Calculated properties

At the GGA-PBEsol level, scandium orthovanadate (No. 13) shows a computed smallest valence-to-conduction band gap at the same k-point of 2.064 eV. When ScVO4 (I41/amd) is measured, the optical gap is 3.49 eV (77 K, lowest band of the luminescence excitation spectrum).

At the rVV10 level, Hf2Ti2SSe7 (No. 156) (under biaxial strain of -1% in the (0001) plane) (remark: without LO-TO splitting) shows a highest phonon wavenumber at q = 0 (without LO–TO splitting) of 309 1/cm.

According to r²SCAN, PtAu3 (C2/m) (+2.4% biaxial strain in the (001) plane) (remark: doubtful) has a c of 4.803 Å.

According to r²SCAN, Mg2TeO5 (Cmcm) has a ΔE_f of -2.1 eV/atom.

At the GGA-PBEsol level, ScAl2N3 (No. 119) (ε_[100] = -1.5%, uniaxial) (remark: without LO-TO splitting) shows a highest phonon wavenumber at q = 0 (without LO–TO splitting) of 755 1/cm.

According to PET-OMat-S+D3(BJ) (machine-learned potential), K2Li2MgZnTe4 (No. 8) has a volume of 29 Å^3/atom.

According to LAK, YCuZn4 (No. 160) has an electronic DOS in a window of about ±0.2 eV centered on the Fermi energy of 0.469 states/eV per atom.

At the HLE17 level, Pb3Sn2S4Se (R3m) shows a computed smallest valence-to-conduction band gap at the same k-point of 0.872 eV.